Simulation summary

formula & space group & case & experimental value & method & remark & result \\
\hline
Ge$_{5}$Si (110) surface & C2/m, #12 & 7.6 Å film with H-terminated surfaces & - & HSEsol & - & calculated band gap 2.3 eV \\
pentaniobium trisilicide & P6$_{3}$/mcm, #193 & substitutional tungsten impurity at the silicon site ($\mathrm{W_{Si}}$), x_W = 5.56% & - & r²SCAN+SOC & - & DOS within ~0.4 eV of E$_{F}$ 0.584 states/eV per atom \\
ZnV$_{2}$N & P6$_{3}$/mmc, #194 & - & - & r2SCAN & - & calculated band gap 0.0 eV \\
Pt$_{3}$Hf$_{2}$Mg$_{2}$ & R3m, #160 & substitutional silver impurity at the magnesium site ($\mathrm{Ag_{Mg}}$) (13-fold site), 1 in every 8 substituted & - & r²SCAN-L & doubtful: it includes the strain energy of another functional's geometry & energy of substitution 1.1 eV \\
cubic zinc dioxide & - & - & ZnO2 (Pa-3): band gap 4.6 eV (nanostructure, optical absorption) & WC & - & calculated largest E$_{g}$ near the Fermi energy 2.359 eV; calculated energy of the lowest unoccupied state relative to the highest occupied state 2.359 eV \\
B2 IrYb (110) surface & - & thickness t = 13.9 Å & - & HSE06 & - & work function 3.5 eV \\
Co$_{6}$Hf$_{2}$B (111) surface & Fm$\bar{3}$m, #225 & thickness t = 4.3 Å & - & PBEsol+SOC & - & work function 4.8 eV \\
GaFe$_{2}$Sr$_{3}$O$_{9}$ & P$\bar{3}$m1, #164 & neutral iron vacancy ($\mathrm{V_{Fe}}$), supercell of 45 atoms & - & r2SCAN & - & mean radial displacement of the defect's first coordination shell (positive outward) 0.205 Å; maximum displacement of a host atom from its unrelaxed position 0.219 Å \\